SiGe in P3m1, +1.5% uniaxial strain along [0001], other dimensions held | Tersoff (force field) (remark: without LO-TO splitting) | top zone-centre optical mode 500 1/cm [expt.: Si0.5Ge0.5 (diamond-type random alloy, Fd-3m): highest zone-centre phonon 490 cm⁻¹ (film, 300 K, Raman scattering)]
Co2NBr in P3m1 | PET-OMat-S (machine-learned potential) | minimum optical phonon frequency ω_min at the Γ point (imaginary modes negative) 96.67 1/cm
MoSeTe in P-6m2 | HSE06@PBE | calculated band-gap energy 1.07 eV
LiAgClBr in P4/mmm, +2.4% biaxial strain parallel to (100) | GGA-PBE (remark: without LO-TO splitting) | top zone-centre optical mode 135 1/cm
MgLi in Pm-3m, using the MgAu cell parameters | GGA-PBE | DOS near E_F (about ±0.2 eV) 0.385 states/eV per atom | Fermi-surface average of v_F 9.092 10⁵ m/s
PtSSe, nanosheet, -0.8% equibiaxial in-plane strain | MS2 | strain energy E_s 1.780 meV atom⁻¹ | mean in-plane stress (σ_xx + σ_yy)/2 (negative in compression) -0.868 N/m
MgZn2Te3 in P3m1, +1.6% biaxial strain in the (11-20) plane | r²SCAN | calculated band-gap energy 1.67 eV
ordered MgS0.5Se0.5 in P3m1 | PBE+D3(BJ) (remark: without LO-TO splitting) | top zone-centre optical mode 382 1/cm
CsPbBrCl2 perovskite in P4/mmm, uniaxially strained by +2.25% along [001], zero transverse strain | GGA-PBEsol | calculated minimum direct band gap 1.524 eV [expt.: unstrained CsPbBrCl2 (alloy, Pnma): band gap 2.88 eV]
Ba2VFeO5 in Cc | r²SCAN | net spin moment 0.00 μ_B/atom
AuBi4 in Ccce | revPBE+D3(BJ) | calculated band-gap energy 0.00 eV
Co2PtNiSi4 in Pm | SevenNet-0 (machine-learned potential) | minimum optical phonon frequency ω_min at the Γ point (imaginary modes negative) 97.18 1/cm